ordered Ba2Ge0.5Si0.5As4 (#82)
functional: HSE
calculated direct gap E_g^dir: 1.21 eV

Mg2Zr3N5 (#12)
functional: r²SCAN
average volume per atom: 11.5 Å^3/atom

In2TiWB4O6N4(11-22) surface (#149)
functional: r²SCAN
remark: perhaps lowered by a distortion
surface energy: 1.08 J m-2

SiC2H4F4 (#2)
functional: r2SCAN+rVV10
magnetic moment: 0.00 μ_B/atom

Y2C (R-3m)
functional: LDA
average volume per atom: 21.6 Å^3/atom
experiment: volume = 22.71 Å³/atom (diffraction)

orthorhombic lanthanum yttriate
functional: GGA-PBEsol
modulus of rigidity: 63 GPa
Young's modulus: 166 GPa

ScInI6 (P-31m)
functional: the study of doping limits (r2SCAN+rVV10, against HSE06's band edges)
p-type Fermi-level pinning energy above the valence-band maximum: 0.05 eV
n-type doping limit below the conduction band minimum: -0.10 eV
higher of the two doping limits, each measured into the gap from its band edge: 0.05 eV

Cs4CdSb4As10 (C2), (110) surface
functional: r2SCAN+rVV10
remark: may be polar
surface energy: 0.17 J m-2

Pb2PtSn3O12(10-2) surface (#13)
functional: r2SCAN+rVV10
surface energy: 1.50 J m-2

CuMgSe4O10 (#2)
functional: r2SCAN+U+rVV10
energy cost of exfoliation per unit area (ΔE_exf): 29.3 meV/Å²
E_exf (no vdW term): 14.2 meV/Å²

CsIr2P2 (I4/mmm), (001) surface
functional: r2SCAN+rVV10
work function Φ: 1.60 eV

Zr4Zn2N (#227)
functional: r²SCAN
modulus of rigidity: 56 GPa
Young's modulus: 147 GPa

Y3ScO6 (#73)
functional: r²SCAN
K_0: 156 GPa

Sr4Ti3GeO12 (P4/mnc)
functional: G0W0 with spin-orbit coupling
calculated E_gap: 3.83 eV

KAsTe (#166)
functional: r²SCAN
K_0: 13 GPa

AcSc15Te16 (#164)
functional: r²SCAN
formation energy per atom: -1.33 eV per atom

AgHg2BS4 (#31)
functional: r2SCAN+rVV10
formation energy per atom: -0.28 eV per atom

Cd2In2Se5 (#4)
functional: r2SCAN+rVV10
magnetic moment: 0.00 μ_B/atom

Ti3B2N2 (R-3m)
functional: r²SCAN
mass density: 5.05 g/cm3
formation energy ΔE_cp relative to the most competing phases: 35 meV atom⁻¹
energy of cohesion: 6.70 eV per atom
density of states at the Fermi energy: 0.24 per eV per atom

MgTiVO4 (#91)
functional: r²SCAN
magnetic moment: 0.00 μ_B/atom

Sr4Al6O13 (I-43m)
functional: r2SCAN+rVV10
average volume per atom: 16.1 Å^3/atom

Ag4Mg8Ga3SbSe16 (#115)
functional: HSEsol
calculated E_gap: 1.19 eV

CsNi3Ge2Si2 (R-3m)
functional: GGA-PBEsol
modulus of rigidity: 21 GPa
Young's modulus: 50 GPa

ZrSiSe (P4/nmm)
functional: GGA-PBEsol
mass density: 6.10 g/cm3
formation energy ΔE_cp relative to the most competing phases: -131 meV atom⁻¹
density of states at the Fermi energy: 0.13 per eV per atom
experiment: density = 5.98 g/cm³ (tetragonal, X-ray density)

Cs5Na6Sc36In27Te74 (#146)
functional: r2SCAN+rVV10
average volume per atom: 30.8 Å^3/atom

K3SbO3 (#198)
functional: r2SCAN+rVV10
mass density: 3.37 g/cm3
formation energy ΔE_cp relative to the most competing phases: -78 meV atom⁻¹
energy of cohesion: 3.72 eV per atom

Mg9Ni7Sn8(100) surface (#216), treated as non-magnetic
functional: r²SCAN
surface energy: 1.10 J m-2

tsumgallite (gallium oxide hydroxide), (100) surface plane
functional: r²SCAN
remark: on (100), nearest to Ga and O
r²SCAN barrier height E_b for dissociative chemisorption of gaseous H2: 1.25 eV
E_a(H2* dissociation, r2SCAN): 1.32 eV
energy of the H2 dissociation transition state with the r2SCAN functional: 1.25 eV

thulium hafnate (#1)
functional: HSE
static dielectric constant κ: 17.1

Sr2DySbO6 (P21/c)
functional: HSE
remark: 4f levels left out
calculated direct gap E_g^dir: 5.78 eV
calculated energy gap including spin-orbit interaction: 5.71 eV

Ca3GeSe2S2 (#9)
functional: r2SCAN+rVV10
formation energy per atom: -1.85 eV per atom

Bi12RhTa2ReO28 (#1)
functional: HSE
calculated E_gap: 2.00 eV